Experiment gives FeSe (P4/nmm) a = 3.772 Å (tetragonal, PbFCl-like, powder, 300 K, X-ray PDF refinement) and a density of 6.7 g/cm³ (300 K). When FeSe (space group P4/nmm) is calculated with rev-vdW-DF2 (remark: doubtful), the cell parameter a is 3.643 Å, the c is 5.472 Å, the crystal density is 6.166 g/cm^3 and the mean NN distance is 2.300 Å.
When MnCdSeTe (space group No. 160) is calculated with DFT-LDA (remark: not the ground state), the directional harmonic mean hole mass ⟨1/mh*⟩⁻¹ is 0.138 mₑ and the maximum spin magnetic moment on a single atom is 4.715 μB.
In experiments on MnPdSb (F-43m), the ordered moment is 3.95 μB (for Mn, XMCD sum rules). When half-Heusler MnPdSb (space group F-43m) (spins alternating (111) planes) is calculated with SCAN, the electronic density of states near the Fermi level (within about 0.4 eV) is 0.455 states/eV per atom and the maximum spin magnetic moment on a single atom is 4.239 μB.
We ran revPBE on NbTaSrLi2O7 (space group No. 65) and found that its calculated direct gap Eg,dir is 1.972 eV.
We ran DFT (PBE) on a two-dimensional structure of YGe2SbS5 and found that its calculated energy band gap is 0.90 eV.
We ran HSE06@PBE on a two-dimensional structure of SnMgO2 (tin magnesium oxide) and found that its calculated energy band gap is 3.36 eV.
Experimentally, RbAlO2 (Fd-3m) has a volume of 15.47 Å³/atom (diffraction). We ran PET-OMAD-S (machine-learned potential) on RbAlO2 (rubidium aluminum oxide) (space group No. 227) and found that its volume per atom is 16.3 Å³/atom.
When TiVSi4 (titanium vanadium silicide) (space group No. 13) (uniaxial strain ∥ [100]: -1%) is calculated with CHGNet 0.3.0 (machine-learned potential), the volume per atom is 13.4 Å³/atom.
Experiment gives BiNbO4 (P-1) a band gap of 3.36 eV (powder, diffuse reflectance). We ran DFT (PBE) on BiNbO4 (bismuth niobium oxide) (space group No. 65) and found that its calculated direct gap Eg,dir is 1.340 eV.
Measurements on SnS2 (P-3m1) find a band gap of 2.22 eV (single crystal, n-type, grown by chlorine vapor transport). We ran LDA (VWN) on SnS2 (tin sulfide) (space group No. 137) and found that its calculated energy band gap is 0.64 eV.
When VSnSe4 (space group P-3m1) (+3.6% shear strain between [1-100] and [0001]) is calculated with LDA (VWN), the electronic density of states near the Fermi level (within about 0.2 eV) is 0.463 states/eV per atom, the electron spin polarization in an energy window around EF is 63.42 % and the maximum spin magnetic moment on a single atom is 1.178 μB.
Measurements on Al0.2In0.8P (P63mc) find a band gap of 1.8 eV (nanostructure, 300 K, broad cathodoluminescence peak assigned to the shell). When In4AlP5 (space group Imm2) is calculated with GLLB-SC, the calculated direct gap Eg,dir is 1.793 eV.
We ran MACE-MPA-0 (machine-learned potential) on the Ti-W-Nb-Co compound TiW2NbCo8 (space group No. 160) and found that its elastic stiffness coefficient c44 is 86.66 GPa.
As measured, GaAl2N3 (alloy, P63mc) has a band gap of 4.87 eV (film, optical transmittance and reflectance). We ran PBE0@PBE on GaAl2N3 (gallium aluminum nitride) (space group No. 156) and found that its calculated direct gap Eg,dir is 4.738 eV.
We ran r2SCAN+rVV10 on HfSiC2 (space group No. 186) and found that its volume per atom is 13.0 Å³/atom.
When Mn2Fe5CoB4 (manganese iron cobalt boride) (space group No. 6) is calculated with DFT-LDA, the electronic density of states near the Fermi level (within about 0.4 eV) is 1.052 states/eV per atom, the electron spin polarization in an energy window around EF is 5.86 % and the maximum spin magnetic moment on a single atom is 1.297 μB.
In the lab, Cr2MgO4 (Fd-3m) at ambient pressure shows a volume of 10.33 Å³/atom (diffraction). When spinel Cr2MgO4 (5 GPa) is calculated with r2SCAN+rVV10, the volume per atom is 10.1 Å³/atom.
When the Mo-Cu-Ni-Al compound Mo2CuNiAl8 (space group No. 123) (under biaxial strain of -3.6% in the (100) plane, other dimensions fixed) is calculated with r2SCAN meta-GGA, the electronic density of states near the Fermi level (within about 0.4 eV) is 0.183 states/eV per atom, the energy relative to the unstrained structure is 44.09 meV/atom and the avg. in-plane stress (+ = tension) is -12.32 GPa.
When MnCo2Ge (manganese cobalt germanide) (space group No. 225) is calculated with DFT (PBEsol), the electronic density of states near the Fermi level (within about 0.2 eV) is 0.313 states/eV per atom, the average electron speed at the Fermi level is 5.140 10⁵ m/s, the electron spin polarization in an energy window around EF is 96.85 %, the arithmetic mean of the Voigt and Reuss shear moduli is 103.8 GPa, the Hill Young's modulus EH is 270.1 GPa and the elastic stiffness coefficient c11 is 311.2 GPa.
We ran r2SCAN meta-GGA on Ti2NbN3 (titanium niobium nitride) (space group No. 12) (sheared by +2.4% between the [010] and [100] axes) and found that its electronic density of states near the Fermi level (within about 0.4 eV) is 0.408 states/eV per atom.
We ran DFT-LDA on Hf4CN (space group No. 13) and found that its formation energy is -1.18 eV/atom.
We ran HSE06@PBE on W2Mo2S3Se5 (space group P3m1) (-1% biaxial strain in the (0001) plane) and found that its calculated direct gap Eg,dir is 1.900 eV.
We ran DFT (PBEsol) on Ag2GaAlO4 (space group P-3m1) and found that its lowest zone-center optical phonon frequency (negative if imaginary) is 40.91 cm⁻¹, its ε∞ (isotropic average) is 6.091, its static refractive index n(0) averaged over directions is 2.468 and its birefringence n∥ − n⊥ relative to the optic axis is -0.164.
When RuAs4 (space group P21/c) (-2% biaxial strain in the (100) plane) is calculated with DFT (PBE), the cell parameter a is 5.174 Å, the lattice constant b is 4.990 Å, the c is 7.419 Å, the crystal density is 7.051 g/cm^3, the mean NN distance is 2.434 Å and the smallest first-neighbour distance of arsenic is 2.424 Å.